aluminum germanide Al₄Ge (space group R3̄m) | MACE-MPA-0 (machine-learned potential) (remark: without LO-TO splitting) | maximum zone-center phonon frequency (no LO-TO splitting) 354 1/cm
NbSnO4 (space group Cmmm) | DFT (PBEsol) | average DOS within approximately ±0.2 eV of the Fermi level 0.262 states/eV per atom
intermetallic RuCu₂Al (space group F4̄3m) | revPBE | average volume per atom 13.2 Å³ per atom
1T-TiS2 (space group P-3m1), -1% biaxial strain in the (0001) plane | rev-vdW-DF2 (remark: without LO-TO splitting) | maximum zone-center phonon frequency (no LO-TO splitting) 377 1/cm
intermetallic Ni₃Pd (space group Fm3̄m) | DFT (PBE) | average DOS within approximately ±0.2 eV of the Fermi level 1.564 states/eV per atom | average Fermi velocity 2.422 10⁵ m/s | spin polarisation near the Fermi level -68.09 % | highest spin magnetic moment among all atomic sites 0.697 μB
ordered Zr₀.₂₅Ti₀.₇₅Si (space group Pm), +1% isotropic strain within the (001) plane | PET-MAD-S 1.6 (machine-learned potential) | average volume per atom 15.8 Å³ per atom
germanium (space group Ia3̄), at a pressure of 4 GPa | DFT (PBE) (remark: without LO-TO splitting) | maximum zone-center phonon frequency (no LO-TO splitting) 255 1/cm; vs experimental value: Ge (Fd-3m) at ambient pressure: highest zone-centre phonon 301 cm⁻¹ (Raman spectroscopy)
Al₂CS (space group P3m1), biaxially strained by -2.4% in the (112̄0) plane, cell otherwise fixed | DFT (PBEsol) | directional harmonic mean hole mass ⟨1/m_h*⟩⁻¹ 0.545 m₀ | energy difference ΔE with respect to the unstrained lattice 14.53 meV per atom | mean in-plane stress σ_∥ (positive = tensile) -6.301 GPa
SiGe₂N₄ (space group P2₁/m), +1.5% isotropic strain within the (001) plane | HSE06@PBE | calculated E_g 4.19 eV
potassium bismuth oxide KBiO₂ (space group P4mm) | SevenNet-l3i5 (machine-learned potential) (remark: doubtful: it relaxed to a cell whose proportions differ from the given one's by over 8%) | lowest ω_opt(Γ) (< 0 if imaginary) 131.9 1/cm
tin titanium molybdenum telluride SnTiMoTe₆ (space group Cm), biaxially strained by +1% in the (001) plane, cell otherwise fixed | DFT-LDA | average DOS within approximately ±0.2 eV of the Fermi level 0.526 states/eV per atom
ordered ZnTe₀.₂₅Se₀.₂₅S₀.₅ (space group Cm) | DFT (PBEsol) | average volume per atom 22.0 Å³ per atom
lead dichloride (space group P6₃mc) | GW (G₀W₀@PBEsol) | calculated E_g 4.23 eV; vs experimental value: PbCl2 (orthorhombic, Pnma): band gap 4.88 eV (298 K)
Fe2CoNi (space group Pmmm), -2% biaxial strain in the (001) plane | DFT-LDA | net spin moment 1.07 μB per atom
vanadium iron carbide VFeC (space group P3m1), +1.6% uniaxial deformation along [0001], cell otherwise fixed | MACE-MPA-0 (machine-learned potential) | energy difference ΔE with respect to the unstrained lattice 2.244 meV per atom | axial stress under uniaxial loading (tensile positive) 4.534 GPa
ZrTe2, sheet, +1% uniaxial strain along a shortest lattice vector, other dimensions held | DFT (PBEsol) | average nearest-neighbor distance 2.877 Å | thickness between the outermost atoms 3.613 Å | minimum first-shell distance around Te 2.877 Å | longest Te bond length in the first coordination shell 2.882 Å